Computed values

Calculations on AlB2N3 in Imm2 (+2.25% shear strain between [010] and [001]) with GW (G0W0@PBEsol) yield a computed band gap of 4.50 eV.
Calculations on Au2AlSn in #187 (uniaxial strain ∥ [0001]: -0.75%) with PBEsol yield a lowest optical phonon at the zone centre (negative if imaginary) of 46.69 cm⁻¹.
With rev-vdW-DF2, we obtain for NbWSe2Te2 in P3m1 (+1.2% uniaxial strain along [1-100]) a volume of 23.7 Å³ per atom.
With PBE+D3(BJ)-ATM, we obtain for carborundum (SiC) in #119 (-1% (001) biaxial strain) a computed band gap of 0.00 eV. Experiment gives unstrained SiC (6H, P63mc) a band gap of 3.0 eV (300 K).
With PBE, we obtain for rubidium manganese tribromide (RbMnBr3) in #194 (spin-paired calculation) a volume of 28.7 Å³ per atom. In the lab, RbMnBr3 (P63/mmc) shows a volume of 31.43 Å³/atom (diffraction).
With r²SCAN, we obtain for AuInSe2 in #156 a density of states within about 0.2 eV of the Fermi level of 0.167 states/eV per atom and a mean Fermi velocity of 4.000 10⁵ m/s.
Calculations on HfGe2SiO8 in #3 with SCAN (remark: doubtful) yield a hole mass (harmonic mean over directions) of 1.615 m_e.
With GW (G0W0@PBE), we obtain for wurtzite lithium fluoride (+1% (0001) biaxial strain) a computed band gap of 11.91 eV. Experiment gives unstrained LiF (Fm-3m) a band gap of 14.2 eV (bulk).
Calculations on SnSiGe2 in #115 with PET-OMat-S (machine-learned potential) yield a volume of 25.7 Å³ per atom.
With PBEsol, we obtain for rhombohedral ferric fluoride in #167 (remark: not the ground state) a magnetic moment of 1.25 μB per atom.
With PBE, we obtain for cubic cesium hexabromostannate(IV) (remark: doubtful) a hole mass (harmonic mean over directions) of 1.378 m_e.
With PBE, we obtain for Pd3NiGe2Si2 in #6 (uniaxial strain ∥ [100]: -1.5%) a density of states within about 0.2 eV of the Fermi level of 0.322 states/eV per atom, an energy relative to the unstrained cell of 1.817 meV/atom and a uniaxial stress, positive in tension of -2.405 GPa.